{"compound": "TlSe-type InGaTe2", "method": "PET-OMAD-S (machine-learned potential)", "remark": "without LO-TO splitting", "highest phonon wavenumber at q = 0 (without LO–TO splitting) [cm-1]": 212}
{"compound": "AgCuCdSiS4", "space_group": "I-4, tetragonal", "method": "GGA-PBEsol", "remark": "without LO-TO splitting", "highest phonon wavenumber at q = 0 (without LO–TO splitting) [cm-1]": 492}
{"compound": "In4Al3As2Sb5", "space_group": "R3m, rhombohedral", "method": "r²SCAN", "remark": "without LO-TO splitting", "highest phonon wavenumber at q = 0 (without LO–TO splitting) [cm-1]": 349}
{"compound": "HfSn2PtS8", "space_group": "C2/m, monoclinic", "system": "biaxially strained by +3% in the (100) plane", "method": "r²SCAN", "remark": "without LO-TO splitting", "highest phonon wavenumber at q = 0 (without LO–TO splitting) [cm-1]": 337}
{"compound": "rock-salt CdO", "system": "+1.6% (001) biaxial strain, out-of-plane dimension fixed", "method": "PET-OMAD-S (machine-learned potential)", "remark": "without LO-TO splitting", "highest phonon wavenumber at q = 0 (without LO–TO splitting) [cm-1]": 263, "observed": "unstrained CdO (rocksalt, Fm-3m): highest zone-centre phonon = 262 cm⁻¹ (infrared measurements)"}
{"compound": "Y2ZnIn", "space_group": "Fm-3m, cubic", "system": "+1.5% (110) biaxial strain, out-of-plane dimension fixed", "method": "CHGNet 0.3.0 (machine-learned potential)", "remark": "without LO-TO splitting", "highest phonon wavenumber at q = 0 (without LO–TO splitting) [cm-1]": 86}
{"compound": "Ta3NbS8", "space_group": "R-3m, rhombohedral", "system": "same cell size and shape as Ta3NbSe8", "method": "r2SCAN+D3(BJ)", "remark": "without LO-TO splitting", "highest phonon wavenumber at q = 0 (without LO–TO splitting) [cm-1]": 358}
{"compound": "HgMg3Te4", "space_group": "Amm2, orthorhombic", "method": "LDA+SOC", "remark": "without LO-TO splitting", "highest phonon wavenumber at q = 0 (without LO–TO splitting) [cm-1]": 283}
{"compound": "Cs2HgPbS4", "space_group": "C2, monoclinic", "method": "GGA-PBEsol", "remark": "without LO-TO splitting", "highest phonon wavenumber at q = 0 (without LO–TO splitting) [cm-1]": 327}
{"compound": "NaRuF6", "space_group": "P312, trigonal", "method": "GGA-PBEsol", "remark": "without LO-TO splitting", "highest phonon wavenumber at q = 0 (without LO–TO splitting) [cm-1]": 644}
{"compound": "NaBiHf2O6", "space_group": "R3, rhombohedral", "system": "uniaxial [11-20] strain of +3%, laterally clamped", "method": "r²SCAN", "remark": "without LO-TO splitting", "highest phonon wavenumber at q = 0 (without LO–TO splitting) [cm-1]": 784}
{"compound": "SrMgPdGe2", "space_group": "I-4m2, tetragonal", "system": "applied [100]–[001] shear of +4.5%", "method": "GGA-PBEsol", "remark": "without LO-TO splitting", "highest phonon wavenumber at q = 0 (without LO–TO splitting) [cm-1]": 286}
{"compound": "Ag2HgGeTe4", "space_group": "I-4", "method": "MACE-MPA-0 (machine-learned potential)", "remark": "without LO-TO splitting", "highest phonon wavenumber at q = 0 (without LO–TO splitting) [cm-1]": 173}
{"compound": "CdZn3W4O16", "space_group": "P2, monoclinic", "system": "biaxially strained by +1% in the (100) plane", "method": "GGA-PBEsol", "remark": "without LO-TO splitting", "highest phonon wavenumber at q = 0 (without LO–TO splitting) [cm-1]": 876}
{"compound": "RbSbO2", "space_group": "C2/c, monoclinic", "method": "GGA-PBEsol", "remark": "without LO-TO splitting", "highest phonon wavenumber at q = 0 (without LO–TO splitting) [cm-1]": 604}
{"compound": "α-N", "space_group": "Pa-3, cubic", "system": "under 4.5 GPa", "method": "vdW-DF3-opt1", "remark": "without LO-TO splitting", "highest phonon wavenumber at q = 0 (without LO–TO splitting) [cm-1]": 2388, "observed": "N2 (Pa-3) at ambient pressure: highest zone-centre phonon = 2328 cm⁻¹ (Raman)"}
{"compound": "La2Y2O4TeSe", "space_group": "Amm2, orthorhombic", "system": "biaxially strained by +1% in the (001) plane", "method": "GGA-PBEsol", "remark": "without LO-TO splitting", "highest phonon wavenumber at q = 0 (without LO–TO splitting) [cm-1]": 562}
{"compound": "Cu2CaGeTe4", "space_group": "I-42m, tetragonal", "system": "-2.4% (100) biaxial strain, out-of-plane dimension fixed", "method": "PET-OMat-S+D3(BJ) (machine-learned potential)", "remark": "without LO-TO splitting", "highest phonon wavenumber at q = 0 (without LO–TO splitting) [cm-1]": 248}
{"compound": "In3GaTe2Se2", "space_group": "R3m", "method": "PET-MAD-S 1.6+D3(BJ) (machine-learned potential)", "remark": "without LO-TO splitting", "highest phonon wavenumber at q = 0 (without LO–TO splitting) [cm-1]": 248}
{"compound": "ScRhPdCd", "space_group": "F-43m", "method": "PET-OMat-S (machine-learned potential)", "remark": "without LO-TO splitting", "highest phonon wavenumber at q = 0 (without LO–TO splitting) [cm-1]": 201}
{"compound": "Pb2Sn2Se2TeS", "space_group": "Cm, monoclinic", "system": "uniaxial [010] strain of +1.6%, laterally clamped", "method": "r²SCAN", "remark": "without LO-TO splitting", "highest phonon wavenumber at q = 0 (without LO–TO splitting) [cm-1]": 178}
{"compound": "Ga2PbBr6", "space_group": "R3, rhombohedral", "method": "SevenNet-0+D3(BJ) (machine-learned potential)", "remark": "without LO-TO splitting", "highest phonon wavenumber at q = 0 (without LO–TO splitting) [cm-1]": 259}
{"compound": "CaHfPt2Sn", "space_group": "I-4m2, tetragonal", "system": "same cell size and shape as CaTiPt2Sn", "method": "GGA-PBEsol", "remark": "without LO-TO splitting", "highest phonon wavenumber at q = 0 (without LO–TO splitting) [cm-1]": 212}
{"compound": "Ti3Co2Cu", "space_group": "P4/mmm", "system": "-3% biaxial strain in the (001) plane", "method": "PET-OMat-S (machine-learned potential)", "remark": "without LO-TO splitting", "highest phonon wavenumber at q = 0 (without LO–TO splitting) [cm-1]": 285}
{"compound": "TiV2CN2", "space_group": "P3m1", "system": "on the lattice of TiW2CN2", "method": "r²SCAN", "remark": "without LO-TO splitting", "highest phonon wavenumber at q = 0 (without LO–TO splitting) [cm-1]": 596}
{"compound": "delafossite YCuO2", "space_group": "R-3m, rhombohedral", "system": "uniaxial [11-20] strain of +2%, laterally clamped", "method": "r2SCAN+D3(BJ)", "remark": "without LO-TO splitting", "highest phonon wavenumber at q = 0 (without LO–TO splitting) [cm-1]": 674}
{"compound": "Ag5Sn", "space_group": "R32", "method": "PET-OMAD-S (machine-learned potential)", "remark": "without LO-TO splitting", "highest phonon wavenumber at q = 0 (without LO–TO splitting) [cm-1]": 160}
{"compound": "CaRu2Ge2", "space_group": "I4/mmm, tetragonal", "method": "HSE", "remark": "without LO-TO splitting", "highest phonon wavenumber at q = 0 (without LO–TO splitting) [cm-1]": 297}
{"compound": "ZnSe", "space_group": "P3m1, trigonal", "system": "same cell size and shape as ZnS", "method": "r²SCAN", "remark": "without LO-TO splitting", "highest phonon wavenumber at q = 0 (without LO–TO splitting) [cm-1]": 294, "observed": "unstrained ZnSe (zincblende, F-43m): highest zone-centre phonon = 207 cm⁻¹ (Raman scattering)"}
{"compound": "BaSeSO6", "space_group": "R3, rhombohedral", "system": "+1.6% (0001) biaxial strain, out-of-plane dimension fixed", "method": "HSE06+D3", "remark": "doubtful: a control may not isolate what it is meant to, or may not be quite as described; without LO-TO splitting", "highest phonon wavenumber at q = 0 (without LO–TO splitting) [cm-1]": 1261}
{"compound": "CaPd3ZnAl", "space_group": "P2/m, monoclinic", "method": "PET-OMat-S (machine-learned potential)", "remark": "without LO-TO splitting", "highest phonon wavenumber at q = 0 (without LO–TO splitting) [cm-1]": 313}
{"compound": "ZrTiSb", "space_group": "P4/nmm, tetragonal", "method": "PET-MAD-S 1.6 (machine-learned potential)", "remark": "without LO-TO splitting", "highest phonon wavenumber at q = 0 (without LO–TO splitting) [cm-1]": 286}